Crystal; Space group; System; Theory; Remark; Result; measured
NbW3S6Te2; Cm, monoclinic; neutral vacancy on the sulfur sublattice (VS) (site 3 of 6), supercell size: 24 atoms; r²SCAN; doubtful: the average over energy may be far from the value at the Fermi level itself, and can even change the other way; average DOS within approximately ±0.4 eV of the Fermi level 0.160 states/eV per atom; -
CaIn3Bi2(001) surface; C2/c, monoclinic; 17.9 Å thick layer; PBEsol; doubtful: the cells may differ in a second way, such as a distortion that only some of them made, so their differences needn't come from the stated change; γ_surf 0.49 J m⁻²; -
YTiCu5Pd; Pmm2, orthorhombic; -; r²SCAN; -; volume per atom 14.8 Å3/atom; -
Mo3VS7Te; Pm, monoclinic; -; rVV10; -; average DOS within approximately ±0.4 eV of the Fermi level 0.418 states/eV per atom; -
V5Ni; C2/m, monoclinic; chromium at the vanadium position (Cr_V) (site 1 of 3), 1 out of 20; HSE06; -; average DOS within approximately ±0.4 eV of the Fermi level 0.750 states/eV per atom; -
Ir2Cu3; R-3m; (10-11) surface, 4.6 Å film; LDA; doubtful: it includes the strain energy of another functional's geometry; γ_surf 2.98 J m⁻²; -
Hf3PTe3; P21/m, monoclinic; selenium at the tellurium position (SeTe) (4-fold site), 1 out of 12; r²SCAN; -; "lattice parameter a 8.017 Å; cell parameter along the b axis 3.904 Å; lattice constant c 11.04 Å; avg. dopant–NN distance (4 neighbors) 2.808 Å; change in cell volume per atom -1.106 %"; -
Au3Ag4; C2/m; (001) surface, 12.5 Å film; r2SCAN-L; -; vacuum work function 4.36 eV; -
Sr5N2Se2; C2/m; -; HSE06; -; volume per atom 26.5 Å3/atom; -
MgY2F8; C2/m; (001) surface, 4.3 Å film; LDA; -; ionization energy 9.64 eV; -
ScIrNiIn; F-43m; neutral Ni vacancy, 32-atom cell; r²SCAN; -; "mean outward displacement of first-shell atoms from the defect site -0.055 Å; largest displacement of a host atom 0.076 Å"; -
Rb2CdZn2S4; C2/m; (010) surface, 3.9 Å film; r²SCAN; -; calculated minimum direct band gap 2.996 eV; -
SnGe4Te5(010) surface; Cm, monoclinic; 4.2 Å thick layer; HSE06@PBE; -; CBM depth below vacuum 3.76 eV; -
SrCa6Mg2; P4/mmm, tetragonal; cadmium at the calcium position (CdCa) (site 2 of 3), 1 out of 24; r2SCAN+SOC; doubtful: it includes the strain energy of another functional's geometry; ΔE_sub -0.32 eV; -
Pd4Ni4Pt; I4/mmm, tetragonal; -; PET-OMat-S (machine-learned potential); -; volume per atom 13.5 Å3/atom; -
Ta3Nb3AsP5; Cm, monoclinic; neutral vacancy on the phosphorus sublattice (VP) (next to 2 Nb and 4 Ta), 36-atom supercell, referenced to the pure elements; LDA; doubtful: it includes the strain energy of another functional's geometry; formation energy 4.88 eV; -
La2ZnCd2Ga2; Cm; -; SevenNet-0 (machine-learned potential); -; "transverse acoustic velocity vT in polycrystalline form 1.381 km/s; θD^el 161.3 K"; -
YNb2O6; C2/m, monoclinic; -; r²SCAN; -; minimum distance between any two atoms 1.873 Å; -
CdZn3Se3Te; R3m; Ga substituting for Cd, 1 in 4; HSE06; doubtful: it includes the strain energy of another functional's geometry; ΔE_sub 1.34 eV; -
Rb3RhF6; P-1, triclinic; neutral vacancy on the rubidium sublattice (VRb) (6-fold site), 30-atom supercell, referenced to the pure elements; LDA; doubtful: it includes the strain energy of another functional's geometry; formation energy 4.04 eV; -
SrBiO2Cl; P21/m; neutral Cl interstitial, 30-atom cell; r²SCAN; -; "calculated largest gap near EF 3.752 eV; calculated highest occupied to lowest unoccupied eigenvalue gap 0.221 eV"; undoped SrBiO2Cl (Cmcm): band gap 3.5 eV (powder)
LiBaBiI6; P312, trigonal; -; HSE06; -; calculated Eg 3.39 eV; -
4H-zinc sulphide; P63mc, hexagonal; -; Stillinger-Weber (force field); -; volume per atom 19.7 Å3/atom; volume 19.81 Å³/atom (4-layer polytype, diffraction)
RhCo2(100) surface; P4/nmm, tetragonal; 10.3 Å thick layer; LDA; doubtful: it includes the strain energy of another functional's geometry; γ_surf 3.11 J m⁻²; -
KTiO6I; P312; -; LDA; doubtful; harmonic average of the effective mass of holes over crystal directions 5.385 mₑ; -
Pt2Ge; P31m, trigonal; copper at the germanium position (CuGe) (site 1 of 2), 1 out of 9; LDA; -; average DOS within approximately ±0.4 eV of the Fermi level 0.428 states/eV per atom; -
In6AlAs6Sb; R3m, rhombohedral; neutral interstitial hydrogen atom (H_i), 42-atom supercell, referenced to the pure elements; SevenNet-0 (machine-learned potential); -; formation energy 0.51 eV; -
GaAl4As2Sb3(010) surface; Cm, monoclinic; 8.4 Å thick layer; LDA; -; CBM depth below vacuum 4.33 eV; -
MnPt2Cu6; C2/m; (001) surface, 11.1 Å film; HSE06; "not the ground state; doubtful: it includes the strain energy of another functional's geometry"; γ_surf 1.48 J m⁻²; -
WMoS3Te; Cm, monoclinic; -; r2SCAN+D3(BJ); -; formation energy -0.79 eV atom⁻¹; -
BaTiP2O8; P-3, trigonal; -; HSE12s; -; calculated Eg 4.89 eV; BaTiP2O8 (phase not stated): band gap 3.8 eV (298 K)
CaTi2InGa3; Fmm2; -; PBEsol; -; "polycrystalline P-wave velocity 5.054 km/s; transverse acoustic velocity vT in polycrystalline form 2.891 km/s; θD^el 362.7 K"; -